compound	symmetry	case	method	result	expt.
KSr2O6I	No. 148	+1.5% biaxial strain in the (11-20) plane, other dimensions held	HSE06	computed E_g (direct) 4.873 eV	-
In3GaSe3S	Cm	+1% uniaxial strain along [001]	HSE06+D3(BJ)	computed E_g (direct) 1.278 eV; energy relative to the unstrained structure 0.582 meV atom⁻¹; tension-positive uniaxial stress 0.708 GPa	-
InGa4P5	No. 119	-	HSE06	computed E_g (direct) 2.223 eV	-
Cs3RbCu2P2	No. 6	-3.6% biaxial strain in the (100) plane, other dimensions held	DD-RSH-CAM	computed E_g (direct) 2.169 eV	-
Cu2CdSiSTe3	No. 8	-	HSE06	computed E_g (direct) 1.356 eV; hole effective mass (harmonic mean over directions) 0.268 m₀	-
InS (indium monosulfide)	No. 166	-	PBEsol+D3(BJ)	computed E_g (direct) 0.615 eV	InS (β, orthorhombic): smallest direct gap 2.58 eV
MgCdZn3Te5	R3m	-	r2SCAN+D3(BJ)	computed E_g (direct) 1.667 eV	-
AsTeS2	No. 1	-	rVV10	computed E_g (direct) 0.559 eV	-
ZrPtSSe3	P3m1	-	TASK	computed E_g (direct) 1.186 eV	-
In2Al3As2Sb3	R3m	-4.5% biaxial strain in the (0001) plane, other dimensions held	r2SCAN+D4	computed E_g (direct) 0.930 eV	-
monoclinic SiAs	C2/m	at 6 GPa	HSE06+D3(BJ)	computed E_g (direct) 0.730 eV	SiAs (C2/m) at ambient pressure: band gap 1.45 eV (powder, diffuse reflectance)
PbHOBr	P63mc	-	LDA	computed E_g (direct) 2.847 eV	-
RbY2TlS4	No. 187	-	DD-r2SCANH	computed E_g (direct) 4.179 eV	-
Al2PSb	No. 26	-	HSE06	computed E_g (direct) 1.456 eV	-
LiIn2SbTe2	No. 119	-1.5% biaxial strain in the (110) plane	RS-DDH	computed E_g (direct) 1.042 eV	-
Sb6S2Se2Te5	C2/m	-	HISS	computed E_g (direct) 0.788 eV	-